DFT results

monoclinic VO(PO4) (vanadyl phosphate) in C2, no. 5 by r²SCAN+U -> cell volume per atom 11 Å³/atom [experimental value: VO(PO4) (Pnma): volume = 11.87 Å³/atom (diffraction)]